Br1 I1 Pb1 [#160], biaxial ε∥ = -1.2%, (0001) plane
functional: rev-vdW-DF2
lattice constant a: 4.442 Å
lattice constant c: 20.33 Å
density: 5.935 g/cm³
mean distance to the nearest neighbour: 3.118 Å
shortest distance from Br to its first shell of neighbours: 3.062 Å
longest distance from Br to its first shell of neighbours: 3.062 Å

Ge2 Hf1 Zr1 [#71]
functional: WC
calculated band gap: 0.00 eV

Ta2O5 (ditantalum pentoxide) [#65]
functional: LDA
volume: 13.5 Å³/atom
measured: Ta2O5 (Pmmm): volume = 12.73 Å³/atom (diffraction)

Cd6 S5 Te1 [#156], biaxial ε∥ = -0.75%, (0001) plane
functional: MACE-MPA-0 (machine-learned potential)
energy relative to the unstrained cell: 0.756 meV/atom
mean in-plane stress, positive in tension: -0.583 GPa

Ga9 In2 N12 Y1 [#1], biaxial ε∥ = +1.5%, (010) plane
functional: PBE
volume: 13.2 Å³/atom

C5 Si4 Ti1 [#160], (0001) biaxial strain, ε∥ = +2%, ε⊥ = 0
functional: PBEsol
calculated smallest direct gap: 1.482 eV

Ge1 Si2 Sn1 [#115]
functional: LDA
formation energy: 0.11 eV/atom

Al1 Ga2 O6 Sc1 [#148], ordered, space group R-3, 0% unlike pairs
functional: LDA
remark: doubtful: it includes the strain energy of another functional's geometry
energy relative to the R3 order: 4.555 meV/atom

cristobalite-type boron orthophosphate, under uniaxial strain of +1% in the [100] direction, other dimensions fixed
functional: r²SCAN+D4
remark: doubtful
hole mass (harmonic mean over directions): 3.666 m_e

Ag1 Co1 Ru2 [#191]
functional: PBE
volume: 16.9 Å³/atom

Ge2 Ni1 Ru1 [#4], biaxial ε∥ = -1.5%, (010) plane
functional: SevenNet-0 (machine-learned potential)
volume: 13.9 Å³/atom

C1 K2 O7 Si1 Sn1 [#11]
functional: SevenNet-0 (machine-learned potential)
bulk modulus: 45 GPa

rocksalt scandium(III) nitride [#225], lattice parameters set to HfN values
functional: AM05
density of states within about 0.2 eV of the Fermi level: 0.027 states/eV per atom

Ga2BP3 [Imm2], +3% biaxial strain in the (001) plane
functional: PBEsol
remark: without LO-TO splitting
highest zone-center phonon: 667 cm-1

Pb2TiSnO6 [Fm-3m]
functional: PBEsol
density: 8.799 g/cm³
mean distance to the nearest neighbour: 2.133 Å
lattice constant a: 7.995 Å
mean distance from the Pb site to its 12 nearest neighbours: 2.827 Å

alpha-trilithium nitride, uniaxially strained by -1% along [0001]
functional: PBEsol
static dielectric constant: 11.2
measured: unstrained Li3N (P6/mmm): static permittivity = 6 (along c, infrared reflectivity)

Li2 O6 Ti1 W1 [#146]
functional: PET-OMat-S+D3(BJ) (machine-learned potential)
lowest optical phonon at the zone centre (negative if imaginary): 163.6 cm⁻¹

Fe1 Sb1 V1 [#216]
functional: r²SCAN
bulk modulus: 175 GPa

Ta2NbCN2 [P3m1]
functional: SevenNet-l3i5 (machine-learned potential)
volume: 11.2 Å³/atom

Tl2SbBr [P-6m2]
functional: SevenNet-0 (machine-learned potential)
remark: doubtful: it includes the strain energy of another functional's geometry
formation energy: -0.39 eV/atom

Fe1 Ni1 Pd1 Pt1 [#47]
functional: PBEsol
formation energy: -0.12 eV/atom

Mg1 O4 Zn3 [#25], uniaxially strained by +0.8% along [100]
functional: rigid-ion Morse (force field)
volume: 11.8 Å³/atom

Co2 Ni3 Si10 [#166]
functional: MACE-MPA-0 (machine-learned potential)
lowest optical phonon at the zone centre (negative if imaginary): 62.56 cm⁻¹

willemite-II trisilicon tetranitride, at 8 GPa
functional: PBEsol
calculated band gap: 3.99 eV
measured: Si3N4 (amorphous) at ambient pressure: band gap = 5.0 eV (298 K)